Relaxed structures from a DFT study of interstitial As in LaAlO3 (R-3c)

They can include metastable forms and reference structures, such as a clean host or a free molecule. Learned potentials proposed many of the starting structures, and made any amorphous part.

A periodic cell (Al16AsLa16O48, charge +4, atomic moments summing to 0.9 μB), relaxed in r2SCAN with forces of up to 0.41 eV/Å left:
81
Lattice="-5.3688 3.0997 8.7405 -5.3688 -3.0997 -8.7405 0 -6.1993 8.7405" pbc="T T T"
La -5.325 -3.105 -5.481
Al -5.363 -6.166 -4.375
O -4.128 -2.108 -3.476
O -5.299 -4.558 -3.348
O -6.8 -2.336 -3.188
Al -5.352 -3.028 -2.261
O -3.765 -3.708 -1.347
La -5.486 -6.143 -1.226
La -8.043 -1.63 -1.186
La -2.588 -1.348 -1.218
O -5.284 -1.575 -1.101
O -6.562 -3.953 -1.037
As -2.6 -4.326 -0.159
Al -5.199 -0.037 -0.081
O -4.981 -7.464 0.889
O -2.44 -2.884 0.862
Al -3.482 -6.264 1.077
O -8.049 -3.095 1.059
La -5.45 -2.927 1.097
O -6.642 -0.863 1.071
O -9.383 -0.818 1.149
O -3.983 -0.767 1.106
O -1.299 -0.468 1.141
O -4.493 -4.941 1.173
O -6.991 -5.522 1.259
Al -8.059 -1.669 2.234
Al -2.625 -1.453 2.179
Al -5.577 -6.084 2.272
O -3.728 -6.757 2.89
O -3.96 -2.454 3.195
O -1.263 -2.272 3.174
O -6.54 -7.21 3.273
La -8.117 -4.645 3.326
O -9.342 -2.431 3.298
O -6.675 -2.336 3.267
O -8.043 -0.066 3.282
La -5.241 -0.005 3.335
La -2.646 -4.502 3.42
O -2.744 -0.042 3.375
O -5.565 -4.734 3.507
Al -8.01 -7.723 4.348
Al -5.384 -3.092 4.401
O -7.921 -6.102 5.334
La -8.012 -1.522 5.323
O -2.592 -6.111 5.35
O -1.407 -3.695 5.445
O -5.262 -1.454 5.36
O -4.094 0.97 5.44
La -5.386 -6.18 5.476
O -4.069 -3.855 5.513
La -2.679 -1.498 5.453
O -9.465 -3.874 5.561
O -6.817 0.717 5.574
O -6.797 -3.634 5.653
Al -2.653 -4.594 6.531
Al -5.319 0.043 6.514
Al -8.069 -4.677 6.583
O -3.905 -0.71 7.529
O -9.262 -5.716 7.57
O -6.594 -5.457 7.602
O -3.899 -5.473 7.607
O -1.212 -5.338 7.561
La -5.272 -3.173 7.627
O -6.524 -1.026 7.642
O -2.715 -3.104 7.694
O -5.464 1.468 7.747
O -8.356 -3.35 8.022
Al -10.652 -6.154 8.704
Al -2.716 -1.548 8.754
O -4.298 -2.184 9.735
La -7.686 -5.23 9.816
O -5.287 -4.666 9.759
La -2.704 -4.626 9.838
La -5.252 0.078 9.851
O -7.095 -2.576 10.106
Al -5.383 -3.128 10.955
O -3.867 -3.801 11.894
O -6.483 -4.106 12.091
O -5.445 -1.587 12.078
Al -7.986 -4.611 13.039
La -5.32 -3.073 14.176

A periodic cell (Al16AsLa16O48, charge +4, atomic moments summing to 0.9 μB), relaxed in r2SCAN with forces of up to 0.14 eV/Å left:
81
Lattice="-5.3688 3.0997 8.7405 -5.3688 -3.0997 -8.7405 0 -6.1993 8.7405" pbc="T T T"
La -5.34 -3.147 -5.504
Al -8.03 -1.589 -4.089
O -6.582 -2.427 -3.516
O -5.266 -4.72 -3.217
O -3.953 -2.386 -3.224
Al -5.4 -3.133 -2.225
La -2.693 -1.755 -1.257
O -6.83 -3.866 -1.222
O -5.535 -1.544 -1.209
La -5.336 -6.186 -1.145
O -4.114 -3.83 -0.98
La -8.056 -1.62 -1.012
Al -5.38 -0.111 -0.069
Al -7.994 -4.693 0.004
Al -10.596 -0.091 -0.036
O -6.576 -5.446 0.886
O -3.943 -0.935 0.851
O -1.259 -0.935 1.045
O -9.301 -0.831 1.008
O -5.41 -7.864 1.124
O -3.94 -5.547 1.124
O -7.917 -3.11 1.143
La -5.377 -3.128 1.056
O -2.617 -3.238 1.187
O -6.59 -0.737 1.184
Al -5.421 -6.183 2.101
Al -2.716 -1.646 2.109
Al -8.038 -1.506 2.179
O -2.903 0.457 3.039
O -7.056 -6.659 3.226
O -5.432 -4.542 3.159
O -9.472 -2.3 3.217
O -4.101 -2.169 3.223
O -8.156 0.048 3.218
La -2.817 -4.645 3.256
La -5.452 -0.033 3.335
O -4.29 -6.982 3.378
La -7.997 -4.303 3.428
O -6.777 -2.213 3.412
O -1.459 -2.087 3.396
Al -2.745 -7.743 4.322
Al -0.069 -3.074 4.348
Al -5.361 -3.054 4.361
O -4.011 -3.886 5.317
O -2.687 -6.214 5.399
O -9.397 -3.995 5.355
O -6.637 0.782 5.352
La -5.376 -6.203 5.452
O -6.665 -3.931 5.496
O -1.358 -3.843 5.455
O -5.329 -1.599 5.541
La -2.688 -1.613 5.495
La -8.085 -1.534 5.486
O -3.901 0.609 5.571
O -7.902 -6.326 5.713
Al -2.733 -4.634 6.375
Al -8.04 -4.671 6.599
Al -5.346 -0.04 6.575
O -4.104 -5.482 7.485
O -1.238 -5.491 7.454
O -8.153 -3.037 7.524
O -2.79 -3.17 7.621
La -5.38 -3.123 7.575
O -6.81 -0.718 7.573
O -5.326 1.528 7.594
O -9.391 -5.386 7.661
O -6.69 -5.264 7.882
O -4.133 -0.874 7.873
Al -8.062 -1.594 8.721
La -2.491 -5.246 9.169
O -6.601 -2.416 9.583
La -8.136 -4.668 9.801
La -5.384 0.005 9.811
O -4.93 -4.556 10.147
O -3.827 -2.318 10.226
Al -5.654 -2.956 10.967
As -3.278 -3.867 11.058
O -6.916 -3.832 11.871
O -5.656 -1.413 11.9
O -4.229 -3.626 12.436
La -5.451 -3.05 14.305

A periodic cell (Al16AsLa16O48, charge +2, atomic moments summing to 0.8 μB), relaxed in r2SCAN with forces of up to 0.19 eV/Å left:
81
Lattice="-5.3688 3.0997 8.7405 -5.3688 -3.0997 -8.7405 0 -6.1993 8.7405" pbc="T T T"
La -5.377 -3.103 -5.456
Al -8.03 -1.574 -4.378
O -5.286 -4.596 -3.345
O -6.765 -2.361 -3.219
O -4.05 -2.18 -3.227
Al -5.42 -3.136 -2.236
La -2.101 -1.215 -1.569
La -5.367 -6.197 -1.085
O -6.674 -4.032 -1.089
O -4.015 -3.915 -1.135
La -8.071 -1.553 -1.094
O -5.541 -1.624 -0.993
As -3.927 -2.239 -0.091
O -5.318 -7.712 1.046
O -8.081 -3.059 1.042
O -1.442 -0.676 1.021
O -4.122 -5.331 1.112
O -2.635 -3.122 1.12
O -6.828 -0.631 1.108
O -6.843 -5.501 1.188
O -9.5 -0.799 1.19
O -4.171 -0.829 1.226
La -5.775 -3.362 1.422
Al -5.378 -6.263 2.211
Al -8.119 -1.515 2.209
Al -2.656 -1.542 2.26
O -3.977 -6.946 3.226
O -1.26 -2.278 3.203
O -6.642 -7.127 3.286
La -8.138 -4.68 3.334
La -2.696 -4.653 3.27
O -9.346 -2.455 3.293
O -3.965 -2.466 3.319
O -6.703 -2.267 3.295
O -8.173 -0.044 3.343
La -5.382 -0.004 3.288
O -2.742 -0.044 3.318
O -5.485 -4.721 3.384
Al -5.37 -3.107 4.441
Al -0.018 -3.077 4.371
O -2.559 -6.092 5.304
O -8 -6.154 5.398
O -5.285 -1.535 5.428
O -6.663 0.706 5.366
O -4.044 0.86 5.444
La -5.358 -6.213 5.475
O -9.476 -3.924 5.525
O -4.123 -3.936 5.549
O -6.796 -3.743 5.485
O -1.438 -3.683 5.454
La -8.048 -1.543 5.462
La -2.693 -1.544 5.459
Al -2.694 -4.572 6.533
Al -5.29 -0.055 6.525
Al -8.035 -4.639 6.575
O -1.179 -5.297 7.545
O -3.917 -5.61 7.644
O -6.618 -5.382 7.57
La -5.379 -3.091 7.648
O -6.66 -0.832 7.64
O -3.961 -0.779 7.577
O -9.274 -5.524 7.688
O -2.78 -3.169 7.729
O -8.113 -3.136 7.706
O -5.255 1.515 7.684
Al -5.427 -6.13 8.748
Al -2.744 -1.592 8.72
Al -10.67 -6.157 8.777
Al -8.035 -1.622 8.75
La -2.689 -4.673 9.824
La -8.064 -4.638 9.836
O -5.278 -4.601 9.752
O -4.13 -2.202 9.83
La -5.362 0.005 9.832
O -6.781 -2.359 9.877
Al -5.385 -3.108 10.895
O -6.658 -4.012 11.948
O -3.964 -3.829 11.968
O -5.446 -1.602 12.088
Al -8.063 -4.653 13.018
La -5.222 -3.042 14.095

A periodic cell (Al16AsLa16O48, charge +4, atomic moments summing to 0.9 μB), relaxed in r2SCAN with forces of up to 0.21 eV/Å left:
81
Lattice="-5.3688 3.0997 8.7405 -5.3688 -3.0997 -8.7405 0 -6.1993 8.7405" pbc="T T T"
La -5.356 -3.104 -5.434
O -6.691 -2.641 -3.32
O -4.037 -2.296 -3.307
O -5.006 -4.949 -3.062
Al -5.314 -3.163 -2.134
O -5.502 -1.489 -1.174
O -6.622 -3.974 -1
O -3.932 -3.599 -0.987
La -7.988 -1.767 -0.955
La -2.697 -1.489 -0.983
La -5.521 -6.256 -0.943
Al -2.731 -4.635 -0.013
Al -5.348 -0.06 0.055
Al -0.017 -0.082 0.095
O -4.12 -5.43 1.025
O -1.464 -0.762 1.033
O -6.843 -0.728 1.004
O -6.801 -5.61 1.125
La -5.358 -3.146 1.138
O -4.124 -0.99 1.127
O -5.312 -7.844 1.169
O -7.989 -3.195 1.216
O -2.571 -3.205 1.231
O -9.528 -1.005 1.301
Al -5.39 -6.243 2.21
Al -2.672 -1.59 2.224
Al -8.017 -1.6 2.272
La -8.043 -4.799 3.158
La -2.778 -4.668 3.247
O -5.481 -4.632 3.248
O -6.515 -2.107 3.225
La -5.274 0.005 3.232
O -2.792 0.022 3.205
O -4.002 -6.883 3.281
O -1.205 -2.102 3.305
O -8.079 0.052 3.288
O -6.663 -7.049 3.383
O -3.902 -2.421 3.409
O -9.134 -2.551 3.679
Al -2.715 -7.648 4.339
Al -0.24 -3.235 4.294
Al -5.411 -3.085 4.358
Al -2.655 1.442 4.389
O -7.122 -3.625 5.223
O -1.646 -3.789 5.322
O -9.882 -4.383 5.368
La -5.271 -6.296 5.463
O -2.693 -6.218 5.51
Al -8.892 -3.047 5.502
La -2.732 -1.583 5.476
O -5.3 -1.54 5.546
La -7.699 -0.977 5.492
O -4.003 0.772 5.483
O -6.649 0.859 5.489
O -4.322 -4.03 5.575
O -7.822 -6.419 5.697
Al -2.744 -4.666 6.562
As -7.998 -4.982 6.726
Al -5.227 0.026 6.652
O -8.397 -2.871 7.297
O -1.221 -5.353 7.612
O -2.756 -3.112 7.625
O -6.558 -5.187 7.676
La -5.298 -3.034 7.688
O -6.627 -0.762 7.7
O -3.937 -0.737 7.713
O -5.338 1.561 7.676
O -3.938 -5.516 7.772
O -9.169 -5.625 7.897
Al -2.685 -1.616 8.782
O -6.827 -2.582 9.653
O -4.097 -2.35 9.808
La -5.417 -0.034 9.83
O -5.281 -4.757 9.946
La -2.711 -4.713 9.859
La -8.045 -4.693 9.984
Al -5.414 -3.123 10.91
O -5.612 -1.481 11.796
O -6.706 -3.882 12.039
O -3.99 -3.752 12.122
La -5.485 -3.287 14.216

A periodic cell (Al16AsLa16O48, charge -1), relaxed in r2SCAN with forces of up to 0.24 eV/Å left:
81
Lattice="-5.3688 3.0997 8.7405 -5.3688 -3.0997 -8.7405 0 -6.1993 8.7405" pbc="T T T"
La -5.334 -3.046 -5.511
O -6.677 -2.369 -3.587
O -5.337 -4.652 -3.332
O -3.976 -2.318 -3.268
Al -5.555 -2.958 -2.379
O -7.033 -3.646 -1.405
La -5.324 -6.387 -1.27
O -5.621 -1.33 -1.335
La -8.068 -1.516 -1.106
La -2.57 -1.401 -1.102
As -4.099 -3.776 -0.907
Al -7.985 -4.615 -0.029
O -5.351 -4.621 0.071
O -3.935 -0.92 0.894
O -9.337 -0.821 0.997
O -5.233 -7.748 1.113
O -7.924 -3.099 1.138
O -1.269 -0.754 1.098
O -6.653 -0.731 1.132
O -6.91 -5.625 1.203
O -2.343 -3.227 1.334
O -3.594 -5.636 1.375
La -5.424 -2.823 1.351
Al -5.307 -6.152 2.139
Al -8.055 -1.505 2.19
Al -2.613 -1.539 2.171
O -2.824 0.113 3.113
La -8 -4.663 3.218
O -5.384 -4.557 3.183
O -9.387 -2.3 3.222
O -8.122 0.062 3.216
O -6.7 -6.92 3.271
La -2.643 -4.654 3.312
O -4.022 -2.242 3.275
La -5.341 0.073 3.316
O -4.091 -6.921 3.445
O -6.719 -2.193 3.394
O -1.347 -2.151 3.389
Al -8.032 -7.708 4.323
Al -10.718 -3.053 4.321
Al -2.682 -7.74 4.372
Al -5.332 -3.077 4.399
La -5.357 -6.171 5.406
O -9.328 -3.909 5.372
O -6.638 -3.902 5.441
O -3.962 -3.928 5.367
O -1.283 -3.91 5.446
La -8.034 -1.571 5.45
La -2.67 -1.517 5.415
O -6.647 0.718 5.364
O -7.937 -6.229 5.539
O -2.555 -6.228 5.527
O -5.273 -1.591 5.54
O -3.974 0.77 5.472
Al -2.662 -4.622 6.536
Al -7.971 -4.637 6.555
Al -5.348 0 6.57
O -2.685 -3.018 7.547
O -9.387 -5.416 7.595
O -4.004 -5.369 7.616
O -7.986 -3.107 7.601
La -5.284 -3.078 7.634
O -6.685 -0.739 7.636
O -5.413 1.633 7.557
O -1.345 -5.357 7.716
O -6.684 -5.261 7.777
O -4.108 -0.7 7.786
Al -10.69 -6.181 8.74
Al -5.337 -6.162 8.693
Al -7.787 -1.666 8.902
O -6.459 -2.49 9.688
La -7.976 -4.652 9.828
La -2.641 -4.592 9.836
O -3.976 -2.304 9.847
La -5.286 -0.008 9.825
O -5.158 -4.746 9.962
Al -5.289 -3.09 10.922
O -5.428 -1.469 11.938
O -6.705 -3.842 11.993
O -4.035 -3.731 12.146
La -5.325 -3.087 14.177

A periodic cell (Al40AsLa40O120, charge -3), relaxed in r2SCAN:
201
Lattice="-2.6844 -4.6495 13.1107 8.0532 7.7492 8.7405 -13.4219 1.5498 4.3702" pbc="T T T"
O -2.797 0.028 3.235
O 1.391 2.411 3.223
La -5.342 0.019 3.283
La 0.028 0.019 3.29
O -1.284 2.227 3.275
Al -2.673 1.543 4.372
Al -13.371 1.552 4.383
Al -8.037 1.552 4.361
O 2.687 3.125 5.325
O -6.748 0.613 5.416
O -4.079 0.835 5.42
O 1.298 0.837 5.433
O -9.427 0.852 5.449
La -2.659 -1.546 5.471
O -1.378 0.655 5.463
O -7.892 3.049 5.503
La -5.361 3.082 5.474
O -2.58 3.064 5.487
La -0.018 3.108 5.497
Al 2.472 4.779 6.375
Al -10.708 0.006 6.565
Al -5.34 -0.004 6.556
Al 0.029 -0.003 6.579
O 1.092 3.999 7.392
O -10.838 1.571 7.616
O -5.488 1.574 7.582
O -6.626 3.983 7.647
As 4.155 4.048 7.641
La 5.495 6.382 7.639
O -1.289 -0.866 7.659
O -6.633 -0.843 7.665
O -9.308 -0.625 7.672
O -3.952 -0.621 7.676
La -8.037 1.542 7.651
La -2.634 1.602 7.677
O -0.05 1.564 7.666
O -9.302 3.749 7.656
O -3.989 3.782 7.679
O -1.394 4.022 7.666
Al -2.699 -1.56 8.73
Al -8.036 -1.536 8.738
Al -10.744 3.111 8.701
Al -5.363 3.076 8.742
Al 0.2 3.006 8.86
O 2.119 2.73 9.208
O -1.618 2.455 9.7
O -1.399 -2.505 9.8
O -4.086 -2.253 9.798
La -0.055 -0.135 9.839
La -10.724 -0.001 9.839
La -5.351 -0.012 9.835
O -4.156 2.142 9.849
O -9.412 2.218 9.803
O -6.769 2.367 9.778
La -7.998 4.601 9.754
La -2.654 4.608 9.807
O -1.401 6.802 9.801
O 4.044 6.864 9.758
O 1.299 7.049 9.815
O 6.704 7.056 9.833
O -2.583 -0.065 9.888
O -13.262 -0.032 9.904
O -7.926 -0.033 9.875
O -5.253 4.612 9.874
O 0.143 4.58 9.908
La 2.703 4.77 9.924
O 0.6 1.845 10.412
Al 2.555 1.647 10.779
Al -5.362 -3.074 10.906
Al -7.994 1.524 10.942
Al -2.685 1.535 10.923
Al 0.011 6.195 10.933
Al -5.335 6.172 10.959
Al 5.438 6.177 10.953
La -10.639 3.062 11.892
O -3.934 -3.734 12.028
La -2.681 -1.551 12.034
O -0.129 -1.554 11.988
La -13.392 -1.549 12.008
O -10.861 -1.499 11.969
La -8.027 -1.527 12.026
O -5.458 -1.539 11.967
O -9.323 0.694 12.034
O -12.028 0.849 12.032
O -6.596 0.821 12.018
La -5.335 3.052 12.027
O -2.775 3.118 11.996
O 2.549 3.132 11.95
O -3.847 5.592 12.002
La -2.658 7.736 12.019
O -5.432 7.785 11.986
O -0.133 7.797 11.95
O -3.94 0.68 12.058
O -1.314 0.865 12.07
O -7.973 2.996 12.063
La -0.054 3.107 12.105
O -1.234 5.363 12.073
O 4.111 5.359 12.055
O 1.423 5.628 12.086
O 1.544 0.566 12.221
O -6.393 5.254 12.198
Al -10.739 0.011 13.111
Al -5.343 -0.031 13.117
Al 0.014 -0.022 13.118
Al 2.696 4.646 13.116
Al -2.654 4.66 13.114
Al -7.808 4.515 13.301
La -10.723 -3.088 14.202
La -5.368 -3.116 14.216
O -2.543 -3.139 14.221
O -4.081 -0.978 14.152
O -9.439 -0.885 14.189
O -12.115 -0.745 14.195
O -6.745 -0.737 14.186
O -1.41 -0.703 14.172
La -2.654 1.538 14.19
O 0.116 1.521 14.245
La 2.697 1.51 14.156
O -10.667 1.559 14.227
O -6.577 3.625 14.218
O 3.966 3.694 14.18
O -1.396 3.764 14.214
O -4.021 3.957 14.2
O 1.277 3.984 14.164
La -5.299 6.185 14.233
La 0.022 6.207 14.201
O -4.046 8.396 14.198
O -7.916 -3.141 14.254
O -5.164 1.455 14.292
La -8.071 1.562 14.26
O 2.852 6.148 14.275
O -2.529 6.18 14.263
O -9.085 3.745 14.447
O -7.706 6.087 14.448
Al -13.399 -1.583 15.314
Al -8.038 -1.559 15.299
Al -2.686 -1.565 15.276
Al -5.295 3.075 15.334
Al 0.022 3.113 15.291
O -2.856 0.045 16.28
O 1.475 2.521 16.327
O -0.106 4.703 16.34
O 5.216 4.683 16.336
O -14.672 -2.419 16.416
O -9.31 -2.425 16.4
O -11.998 -2.18 16.43
O -6.637 -2.21 16.403
O -8.143 -0.004 16.369
La -5.367 -0.022 16.39
La -0.01 -0.006 16.361
La -10.708 0.052 16.4
O -1.27 2.289 16.383
O -3.929 2.508 16.423
La -8.058 4.58 16.428
La 2.69 4.649 16.373
O -5.47 4.692 16.375
La -2.654 4.664 16.388
O -3.923 6.897 16.435
O -6.589 2.214 16.466
O -9.308 2.385 16.52
O -6.598 7.2 16.503
Al -2.71 1.582 17.439
Al -8.032 1.521 17.521
Al 2.661 1.556 17.468
Al -5.353 6.21 17.502
O -1.481 0.682 18.376
O 1.114 0.991 18.359
O -4.134 0.876 18.516
La -0.019 3.136 18.547
O 1.292 5.311 18.541
O -1.403 5.52 18.542
La -13.409 -1.56 18.568
O -12.177 0.578 18.615
O -6.801 0.597 18.582
O -9.453 0.82 18.587
La -5.352 3.115 18.591
O -2.563 3.091 18.631
O 2.817 3.091 18.6
O -4.08 5.298 18.573
O -6.756 5.515 18.591
O -7.877 3.046 18.677
Al -10.73 -0.024 19.667
Al -5.397 0.001 19.662
Al -8.043 4.643 19.687
Al -2.677 4.663 19.681
O -0.303 1.745 20.568
O -10.844 1.561 20.729
O -5.53 1.615 20.693
La -8.06 1.541 20.779
La -2.739 1.491 20.757
O -9.288 3.77 20.828
O -3.97 3.824 20.799
O 1.401 3.845 20.763
O -6.631 4.06 20.815
O -1.287 4.132 20.829
Al -0.016 3.124 21.809
Al -5.368 3.1 21.859
O -6.803 2.414 22.902
La -8.031 4.641 22.933
O -9.501 2.171 22.99
O -5.218 4.585 23.025

A periodic cell (Al40AsLa40O120, charge -1), relaxed in r2SCAN:
201
Lattice="-2.6844 -4.6495 13.1107 8.0532 7.7492 8.7405 -13.4219 1.5498 4.3702" pbc="T T T"
O -1.348 2.206 3.247
La -5.389 0.008 3.276
O -2.873 -0.047 3.339
La -0.333 -0.045 3.267
O 1.376 2.577 3.403
Al -8.068 1.516 4.377
Al -2.733 1.576 4.396
O -9.443 0.772 5.417
O -2.588 3.143 5.431
O -6.754 0.721 5.483
O -1.421 0.718 5.485
O -4.1 0.922 5.504
La -5.379 3.109 5.463
La -0.028 3.142 5.495
O 2.865 3.308 5.519
O 1.282 1.168 5.789
Al -5.382 -0.005 6.562
Al -0.015 0.059 6.597
Al -2.7 4.657 6.567
Al 2.684 4.707 6.614
O -6.64 -0.935 7.63
O -1.295 -0.925 7.603
O -3.968 -0.705 7.62
La -7.995 1.688 7.647
As -11.097 1.772 7.611
O -3.948 3.734 7.649
O -6.591 3.942 7.575
O -1.289 3.979 7.642
O -5.47 1.508 7.719
La -2.716 1.552 7.67
O 1.394 3.726 7.656
O 4.105 3.981 7.675
O 2.541 6.173 7.725
La 5.383 6.2 7.66
O -0.259 1.505 7.803
O -9.231 3.99 7.82
O -9.909 0.468 7.958
Al -2.692 -1.54 8.743
Al -5.354 3.112 8.748
Al -0.025 3.105 8.764
Al -10.681 3.376 9.017
O -7.965 0.043 9.745
O -1.404 -2.394 9.841
La -5.42 -0.008 9.824
La -0.013 0.001 9.847
O -13.281 0.086 9.766
O -2.546 0.054 9.775
La 2.672 4.643 9.846
O -5.284 4.706 9.752
La -2.697 4.66 9.83
O 0.15 4.691 9.767
O -1.421 6.878 9.843
O 1.255 7.134 9.832
O 6.593 7.113 9.84
O -6.768 -2.335 9.933
O -4.085 -2.158 9.876
O 1.268 2.235 9.88
O -4.1 2.27 9.886
O -6.775 2.483 9.853
O -1.425 2.527 9.916
La -8.008 4.706 9.87
O 3.922 6.877 9.877
La -10.8 -0.007 10
O -9.446 2.396 10.011
Al -5.366 -3.086 10.938
Al -8.064 1.568 10.933
Al -2.695 1.553 10.938
Al -5.371 6.206 10.91
Al -0.001 6.187 10.893
Al 5.313 6.162 10.913
O -1.257 5.217 11.947
O -3.979 5.44 11.917
O -3.955 -3.778 12.007
La -13.443 -1.543 12.019
La -8.056 -1.54 11.991
La -2.702 -1.547 12.023
O -0.123 -1.539 12.011
O -9.337 0.636 12.028
O -3.968 0.61 11.988
O 1.419 0.636 12.015
O -6.653 0.822 11.97
O -1.28 0.854 11.997
La -5.378 3.096 12.028
La 0.003 3.079 12.021
O -6.636 5.288 12.016
O 4.092 5.254 12.001
O 1.436 5.489 11.952
O -5.542 7.741 11.993
La -2.704 7.733 12.021
O -0.1 7.709 12.015
O -10.862 -1.581 12.086
O -5.491 -1.599 12.104
O -12.049 0.871 12.068
O -2.826 3.022 12.113
La -10.72 3.127 12.112
O -8.118 3.058 12.139
O 2.561 3.057 12.072
Al -5.369 -0.006 13.108
Al 0.001 0.021 13.108
Al -2.683 4.592 13.08
Al 2.7 4.631 13.103
Al -8.041 4.656 13.142
Al -5.359 9.277 13.112
Al -10.74 0 13.156
O -2.624 6.161 13.946
O -4.118 8.246 14.047
O -5.262 1.572 14.142
O 0.11 1.577 14.146
La 0.06 6.156 14.099
O 2.807 6.231 14.142
La -10.745 -3.098 14.202
O -7.933 -3.069 14.17
La -5.397 -3.07 14.185
O -2.535 -3.107 14.213
O -9.467 -0.862 14.244
O -4.077 -0.862 14.22
O -1.396 -0.659 14.217
O -12.135 -0.641 14.241
O -6.774 -0.641 14.232
La -2.683 1.528 14.221
O -10.596 1.573 14.2
La -8.039 1.552 14.216
La 2.699 1.551 14.214
O 3.975 3.799 14.235
O -4.1 3.983 14.229
O 1.307 3.986 14.217
O -7.927 6.226 14.171
La -5.341 6.179 14.183
La 5.342 6.185 14.246
O -6.78 3.799 14.271
O -1.377 3.791 14.255
O -9.461 4.02 14.251
Al -2.571 7.425 15.187
Al -2.674 -1.553 15.327
Al -13.425 -1.544 15.264
Al -8.065 -1.547 15.301
Al -10.731 3.099 15.324
Al -5.375 3.085 15.307
Al 0.037 3.059 15.312
O -1.176 6.278 15.969
O 1.468 2.276 16.287
O -3.947 6.672 16.274
O -14.704 -2.43 16.358
O -9.357 -2.447 16.385
O -12.026 -2.243 16.369
O -6.684 -2.249 16.384
La -10.715 0.009 16.392
O -8.189 -0.035 16.433
La -5.364 -0.002 16.392
O -2.865 -0.01 16.424
La 0.046 0.015 16.402
O -6.651 2.152 16.368
O -1.284 2.155 16.365
O -9.315 2.409 16.374
O -3.989 2.356 16.364
La -2.66 4.545 16.395
La -8.037 4.644 16.398
La 2.672 4.628 16.394
O 5.253 4.635 16.436
O -6.672 7.024 16.366
O -5.522 4.565 16.489
O 0.137 4.382 16.619
Al 0.003 6.119 17.431
Al -8.049 1.545 17.483
Al -2.694 1.536 17.489
Al 2.715 1.565 17.478
Al -5.344 6.187 17.467
La -13.388 -1.475 18.394
O -7.919 3.131 18.541
O -2.588 3.132 18.527
O 2.801 3.174 18.505
O -10.691 -1.534 18.576
O -12.137 0.72 18.606
O -6.794 0.687 18.607
O -1.425 0.728 18.629
O -9.464 0.892 18.56
O -4.107 0.916 18.605
O 1.304 0.972 18.624
La -5.366 3.1 18.583
La 0.012 3.091 18.603
O -4.112 5.367 18.643
O -6.774 5.6 18.605
O -1.416 5.564 18.574
Al -10.72 0.043 19.693
Al -2.684 4.649 19.665
Al -8.038 4.663 19.675
O -6.616 3.982 20.723
O -1.262 3.97 20.722
O -5.509 1.534 20.794
La -2.7 1.549 20.767
O -10.718 1.572 20.782
La -8.056 1.566 20.756
O -3.942 3.727 20.751
O 1.42 3.718 20.758
O -9.28 3.78 20.774
Al -5.369 3.106 21.848
Al -0.01 3.102 21.859
O -6.788 2.481 22.942
La -8.059 4.657 22.947
O -5.238 4.689 22.891
O -9.463 2.27 22.978
